Task: estimate the HSE06@PBE result for ordered Hf0.5Zr0.5O2 [P-4m2] (-1% biaxial strain parallel to (001)).
Answer: calculated band gap 6.4 eV

Task: estimate the r2SCAN result for Co5PtSi3 [Amm2] (fixed PtPd5Si3 cell) (remark: doubtful: the cell isn't fully relaxed).
Answer: calculated band gap 0.0 eV

Task: estimate the HSE06@PBE result for TlSe-type thallium indium ditelluride.
Answer: calculated band gap 1.0 eV
In the lab, it shows a band gap of 0.86 eV (indirect).

Q: What does LDA give for Cu4AgIr [Pm]?
A: The calculated band gap is 0.0 eV.

Task: estimate the RPBE result for ordered Cd0.75Zn0.25S0.75Se0.25 [R3m] (+2.4% biaxial strain parallel to (10-10)).
Answer: calculated band gap 1.1 eV

Task: estimate the r2SCAN result for TiNb3Ta2C6 [Pm] (-1.2% [010] uniaxial strain).
Answer: calculated band gap 0.0 eV

Q: What does HSE06 give for BiCa3PO8 [R3m]?
A: The calculated band gap is 3.1 eV.

Q: What does HSE06@PBE give for ordered Mg0.25Zn0.75O [P3m1]?
A: The calculated band gap is 2.9 eV.
Measurements on Mg0.25Zn0.75O (alloy, wurtzite, P63mc) find a band gap of 3.8 eV (film, 300 K, optical absorption).

Q: What does r2SCAN give for cubic titanium dihydride (at p = 6 GPa)?
A: The calculated band gap is 0.0 eV.
As measured, TiH2 (Fm-3m) at ambient pressure has a band gap of 0 eV (metallic, no gap).

Q: What does LAK give for GeSiCSn [R3m]?
A: The calculated band gap is 0.0 eV.

Q: What does LDA give for GaSbP6 [R3m] (+2% biaxial strain parallel to (0001))?
A: The calculated band gap is 0.0 eV.

Q: What does rev-vdW-DF2 give for Mo2WNbS8 [Pmm2] (-1% [010] uniaxial strain)?
A: The calculated band gap is 0.0 eV.

Task: estimate the rev-vdW-DF2 result for Zn4P3 [R-3m].
Answer: calculated band gap 0.0 eV

Q: What does LDA give for Cu2YLaSb4 [P4mm] (-1.2% [100] uniaxial strain)?
A: The calculated band gap is 0.0 eV.

Task: estimate the optB88-vdW result for Pt2TaSe6 [C2/m].
Answer: calculated band gap 0.0 eV

Q: What does r2SCAN give for an isolated sheet of ordered PdTe0.5Se0.5S (biaxially strained in plane by -1%)?
A: The calculated band gap is 1.5 eV.